## monoclinic B2 Ca1 Se6 Sr2 (C2/m, No. 12)
r2SCAN0 results
theoretical band gap Eg: 3.1 eV

## tetragonal Mo1 Pt3 Si2 (P4/mmm, No. 123)
r2SCAN+rVV10 results
D(E) averaged from about 0.2 eV below to about 0.2 eV above EF: 0.612 states/eV per atom

## monoclinic C6 Ta5 V1 (C2/m, No. 12)
DFT-r2SCAN results
mass per unit volume: 13.10 g/cm³
average nearest-neighbor distance: 2.199 Å
a-axis lattice constant: 5.424 Å
lattice parameter b: 9.405 Å
unit cell dimension c: 5.415 Å
cell angle beta (conventional cell): 109.4 °

## orthorhombic K1 Rb1 S1 (Pnma, No. 62)
DFT-r2SCAN results
polycrystalline transverse sound velocity: 1.942 km s⁻¹
elastic Debye temperature θD: 202.0 K

## Zr6VSb2 (P-62m)
DFT-PBEsol results
softest optical mode frequency at q = 0 (negative if unstable): 89.84 cm-1

## tetragonal Ca1 O4 W1 (I4₁/a, No. 88)
PET-OMat-S (machine-learned potential) results
Voigt–Reuss–Hill shear modulus: 16.11 GPa
VRH Young's modulus: 45.03 GPa
elastic stiffness coefficient c11: 126.1 GPa
elastic stiffness coefficient c12: 65.98 GPa
elastic stiffness coefficient c13: 41.88 GPa
elastic stiffness coefficient c33: 113.7 GPa
expt.: shear modulus = 37.23 GPa (tetragonal, 293 K, Hill average of single-crystal elastic constants), Young's modulus = 96 GPa, C11 = 143 GPa (single crystal, 293 K), C12 = 55.4 GPa (single crystal, 293 K), C13 = 58.9 GPa (4.2 K, ultrasound velocities), C33 = 127 GPa (tetragonal, single crystal, 298 K)

## cubic Ag4 Au1 Hf1 (F-43m, No. 216)
SG4 results
D(E) averaged from about 0.2 eV below to about 0.2 eV above EF: 0.564 states/eV per atom

## rhombohedral La1 Na1 O6 Ti2 (R3, No. 146)
PBEsol+U results
remark: doubtful
electron effective mass m*: 0.97 m_e

## tetragonal F1 Hg1 (I4/mmm, No. 139)
rev-vdW-DF2 results
average volume per atom: 19 Å³ per atom
expt.: volume = 18.25 Å³/atom (diffraction)

## A15 Ta₃Au, biaxial ε∥ = -3%, (111) plane
DFT-r2SCAN results
average volume per atom: 17 Å³ per atom
expt.: unstrained Ta3Au (Pm-3n): volume = 17.78 Å³/atom (diffraction)

## Ti3ZrIn2C2 (P-3m1)
PET-OMAD-S (machine-learned potential) results
average volume per atom: 15 Å³ per atom

## tetragonal Ac2 Al1 Cr1 O6 (P4/mmm, No. 123)
DFT-HSE06 results
remark: not the ground state
Voigt–Reuss–Hill shear modulus: 130.4 GPa
VRH Young's modulus: 321.7 GPa
elastic stiffness coefficient c11: 382.5 GPa
elastic stiffness coefficient c12: 102.2 GPa
elastic stiffness coefficient c13: 119.1 GPa
elastic stiffness coefficient c33: 364.8 GPa

## hexagonal Ga1 Pt1 Ti1 (P6₃/mmc, No. 194)
DFT-r2SCAN results
a-axis lattice constant: 4.376 Å
unit cell dimension c: 5.511 Å
mass per unit volume: 11.37 g/cm³
average nearest-neighbor distance: 2.603 Å

## cubic ordered Zr₀.₇₅Ti₀.₂₅O₂ (P-43m, No. 215), biaxial ε∥ = +1.2%, (001) plane
DFT-PBEsol results
remark: doubtful: two programs disagree under PBEsol
electron effective mass m*: 2.49 m_e

## rhombohedral S3 Se3 Sn1 Zr2 (R3, No. 146)
rev-vdW-DF2 results
average volume per atom: 25 Å³ per atom

## tetragonal Ba5 Si1 (P4/mmm, No. 123)
DFT-r2SCAN results
mass per unit volume: 3.705 g/cm³
average nearest-neighbor distance: 3.814 Å
a-axis lattice constant: 4.189 Å
unit cell dimension c: 18.26 Å
mean bond length between the Si site and its 8 nearest neighbours: 3.439 Å